Simulation summary

chalcopyrite-type CuPN2, +0.75% [110] uniaxial strain | DFT-PBEsol (remark: without LO-TO splitting) | highest phonon wavenumber at q = 0 (without LO–TO splitting) 979 cm⁻¹
RbKCaH4 (No. 107) | DFT-HSE06 | elastic constant C33 36.89 GPa | elastic constant C44 12.14 GPa | VRH Poisson's ratio 0.210 | aggregate compressional wave velocity VP 4.397 km s⁻¹ | isotropic aggregate VS 2.664 km s⁻¹ | elastic Debye temperature θD 319.9 K
Pt3Se8 (No. 148) | DFT-HSE06 | E_form -0.21 eV/atom
Na3In2GaO6 (P-31m), -2% uniaxial strain along [0001] | DFT-r2SCAN | cell volume per atom 11.7 Å3/atom
SnPbMg2SeTe3 (No. 6) | r²SCAN50+SOC | calculated energy gap 3.13 eV
Ti2FeH2 (No. 139) | DFT-PBEsol | lowest Γ-point phonon frequency excluding acoustic modes (imaginary reported as negative) 191.8 cm⁻¹
CsPbBr3 (I4/mcm) | SevenNet-0+D3(BJ) (machine-learned potential) | cell volume per atom 40.1 Å3/atom [measured: CsPbBr3 (Pnma): volume 39.66 Å³/atom (293 K, diffraction)]
Hf4Ge4Se3S (I4mm) | DFT-r2SCAN | maximum zone-centre phonon frequency ω_max of the modelled cell 255.9 cm⁻¹ | energy relative to the composition-weighted average of HfGeSe and HfGeS in their P4/nmm forms 8.974 meV atom⁻¹
TiIr4 (No. 87) | DFT-PBEsol | calculated energy gap 0.00 eV
SrCaGa (No. 129) | DFT-r2SCAN | cell volume per atom 33.8 Å3/atom
TiCu3 (No. 225) | DFT (LDA) | E_form -0.08 eV/atom
Ga2InB2P5 (Cm) | DFT-HSE06 (remark: without LO-TO splitting) | highest phonon wavenumber at q = 0 (without LO–TO splitting) 689 cm⁻¹
silica (No. 5) | SevenNet-0+D3(BJ) (machine-learned potential) | lowest Γ-point phonon frequency excluding acoustic modes (imaginary reported as negative) 35.93 cm⁻¹
In3Al2Sb5 (R3m) | DFT-r2SCAN (remark: without LO-TO splitting) | highest phonon wavenumber at q = 0 (without LO–TO splitting) 318 cm⁻¹
LiNi2AsP (No. 63) | DFT-r2SCAN | E_form -0.52 eV/atom
aluminum niobate (No. 13), under biaxial strain of +1% in the (100) plane | DFT-r2SCAN | lowest Γ-point phonon frequency excluding acoustic modes (imaginary reported as negative) 151.6 cm⁻¹ | mean high-frequency relative permittivity 4.634 | orientationally averaged refractive index in the long-wavelength limit 2.153